Calculated properties

- HgSb4S8 (C2/c), on the r2SCAN+rVV10 structure: mBJ calculated direct band gap 1.73 eV
- bcc Cr: LAK calculated direct band gap 0.26 eV
- vacancy-ordered double perovskite Rb<sub>2</sub>TeBr<sub>6</sub> (#225), using the r2SCAN-rVV10 relaxed structure: QSGW with the vertex calculated direct band gap 3.72 eV
- dwornikite (NiSO<sub>4</sub>·H<sub>2</sub>O): DFT (r2SCAN) calculated direct band gap 3.24 eV
- Ba<sub>3</sub>NiTa<sub>2</sub>O<sub>9</sub> (#164): PBE+D3 calculated direct band gap 1.73 eV
- K4Ge(P2S6)2 (C2/c), on the r2SCAN+rVV10 structure: LAK calculated direct band gap 2.71 eV
- AsSeI (#14): DFT-PBEsol calculated direct band gap 1.24 eV
- rock-salt SrTe (Fm-3m), on the r2SCAN+rVV10 structure: DD-r²SCANH with spin-orbit coupling calculated direct band gap 3.60 eV [experimental value: smallest direct gap = 3.6 eV (optical spectroscopy)]